In6TeO12 (R-3); HSE06 hybrid DFT; volume 12.3 Å³/atom
CuCd2InS4 (I-42m); DFT (PBEsol); volume 22.6 Å³/atom
Hf3TiC4 (R-3m); r2SCAN meta-GGA; volume 11.9 Å³/atom
MgCdZn2S4 (I-42m); r2SCAN meta-GGA; volume 21.7 Å³/atom
Cd4Te3Se (Pmm2); r2SCAN+rVV10; volume 33.0 Å³/atom
ZnTa2O6 (P42/mnm); r2SCAN+rVV10; volume 11.4 Å³/atom; vs measured: ZnTa2O6 (Pbcn): volume = 11.32 Å³/atom (diffraction)
SrPd2Al (Pmmn); r2SCAN meta-GGA; volume 22.1 Å³/atom
La3In2Ga3O12 (Ia-3d); HSE06 hybrid DFT; volume 13.6 Å³/atom
BaIn (Cmcm); r2SCAN+rVV10; volume 40.6 Å³/atom
KPrSiSe4 (P21); r2SCAN meta-GGA; volume 29.5 Å³/atom
Hf4ON (P21/c); r2SCAN meta-GGA; volume 15.3 Å³/atom
BaSrCeZrO6 (P-1); r2SCAN meta-GGA; volume 15.5 Å³/atom
K4LiNb5O15 (Pm); r2SCANh; volume 12.8 Å³/atom
CdAlSbSe (R3m); r2SCANh; volume 28.8 Å³/atom
Mg2PbBi2 (P-3m1); optB86b-vdW; volume 31.1 Å³/atom
Ti3PtN (Cmcm); r2SCAN+rVV10; volume 13.6 Å³/atom